Simulation summary

* MoHfN2 (space group P3m1, no. 156): LDA (remark: doubtful: it includes the strain energy of another functional's geometry) formation energy -1.22 eV per atom
* Al2Co9Ge (space group P-3m1, no. 164): SevenNet-l3i5 (machine-learned potential) elastic constant C44 46.66 GPa, Poisson's ratio (Hill average) 0.361, longitudinal speed of sound in a polycrystal 5.280 km/s, transverse speed of sound in a polycrystal 2.460 km/s, elastic Debye temperature 366.4 K
* InAgPdCo (space group F-43m, no. 216), at 4 GPa: PBE volume 15.9 Å³ per atom
* SiWO5 (space group I4mm): PBE+D3(BJ)+SOC mean electron effective mass 1.06 electron masses
* FeNaO2 (space group C2/m, no. 12): PET-OMat-S (machine-learned potential) (remark: doubtful) volume 11.0 Å³ per atom [experiment: FeNaO2 (Pna21): volume = 13.60 Å³/atom (diffraction)]
* Ta6AuCu (space group Pm-3): EAM (force field) shear modulus (Hill average) 41.85 GPa, Young's modulus (Hill average) 115.0 GPa, elastic constant C11 266.5 GPa, elastic constant C12 94.73 GPa, elastic constant C44 24.69 GPa
* TiWO5 (space group Pmn21): SevenNet-l3i5 (machine-learned potential) volume 13.6 Å³ per atom
* SnCdCu2Te4 (space group I-42m, no. 121), +1.2% biaxial strain in the (001) plane: optB88-vdW calculated band gap 0.00 eV
* VCoSr2O6 (space group P4/mmm, no. 123): PET-OMat-S (machine-learned potential) shear modulus (Hill average) 78.10 GPa, Young's modulus (Hill average) 193.5 GPa, elastic constant C11 234.7 GPa, elastic constant C12 109.7 GPa, elastic constant C13 77.44 GPa, elastic constant C33 151.2 GPa
* ordered Mg0.25Cd0.5Zn0.25Se (space group I-4, no. 82): WC calculated band gap 1.12 eV
* 4H-SiC, +2% biaxial strain in the (11-20) plane: PBE0@PBE calculated smallest direct gap 4.858 eV [experiment: unstrained SiC (cubic, F-43m): smallest direct gap = 6.0 eV (300 K)]
* NiCoPt2Si4 (space group Pm, no. 6): PBE density of states within about 0.2 eV of the Fermi level 0.289 states/eV per atom
* SnKCsF6 (space group P3m1, no. 156): SevenNet-l3i5 (machine-learned potential) (remark: without LO-TO splitting) highest zone-center phonon frequency 520 cm⁻¹
* α-WC: r2SCAN volume 10.4 Å³ per atom [experiment: volume = 10.32 Å³/atom (diffraction)]
* NbSi7C4Ge4 (space group P3m1): PBEsol density of states within about 0.4 eV of the Fermi level 0.320 states/eV per atom
* ordered AlTe0.25Se0.5S0.25 (space group P3m1, no. 156): PBE+D3(BJ) hole mass (harmonic mean over directions) 0.310 m_e
* ordered Ga0.75Al0.25Sb (space group P3m1, no. 156), +0.75% shear strain between [1-100] and [11-20]: r2SCAN mean distance to the nearest neighbour 2.656 Å, shortest distance from Al to its first shell of neighbours 2.659 Å, longest distance from Al to its first shell of neighbours 2.686 Å
* Pd2EuGe2 (space group P4/nmm, no. 129), -1.5% biaxial strain in the (110) plane: PBE largest spin moment on one atom 6.483 μB, energy relative to the unstrained cell 2.781 meV/atom, mean in-plane stress, positive in tension -1.305 GPa
* GeHfN2 (space group R-3m, no. 166): rVV10 lowest optical phonon at the zone centre (negative if imaginary) -150.9 cm⁻¹
* InGaAlSb3 (space group Cm): WC (remark: doubtful: it includes the strain energy of another functional's geometry) formation energy -0.11 eV per atom
* NiCoFe (space group P3m1, no. 156): r2SCAN net magnetic moment 1.75 μB per atom [experiment: Fe0.3333Co0.3333Ni0.3333 (alloy, Fm-3m): saturation moment per atom = 1.7 μB (5 K, SQUID magnetometry)]
* β-Si3N4 (space group P63/m): r2SCAN mean electron effective mass 0.50 electron masses [experiment: Si3N4 (amorphous): electron mass = 0.5 m_e (film, approximate value)]
* InAl2GaS6 (space group R3), +2.4% biaxial strain in the (11-20) plane: LDA mean electron effective mass 0.14 electron masses
* GaInO3 (space group R3c, no. 161): HSE06@PBE calculated band gap 2.94 eV [experiment: GaInO3 (β-Ga2O3 type, C2/m): band gap = 3.3 eV (approximate)]
* Ga8P3NAs4 (space group R3m), +1.5% biaxial strain in the (0001) plane, other dimensions held: PBE (remark: doubtful: it includes the strain energy of another functional's geometry) energy relative to the unstrained cell -7.358 meV/atom
* full-Heusler AlCo2Cr, +1.6% biaxial strain in the (001) plane: PBEsol volume 11.3 Å³ per atom
* ordered Hf0.5Zr0.5O2 (space group Pc, no. 7), +0.8% uniaxial strain along [010]: HSE06@PBE calculated smallest direct gap 6.279 eV
* GaBP2 (space group R3m), +0.8% biaxial strain in the (0001) plane: HSE06@PBE calculated smallest direct gap 1.906 eV
* SnSi5C6 (space group P3m1, no. 156), -1.5% biaxial strain in the (10-10) plane: PBEsol energy relative to the unstrained cell 8.064 meV/atom, mean in-plane stress, positive in tension -7.754 GPa
* EuGdP6 (space group C2/m, no. 12): PBE+U formation energy -0.66 eV per atom
* rock-salt PbSe (space group Fm-3m, no. 225): PW91 calculated smallest direct gap 0.395 eV [experiment: smallest direct gap = 0.29 eV (rocksalt, 300 K)]
* Mo2WTaAs4 (space group Pmm2, no. 25): PBE formation energy -0.20 eV per atom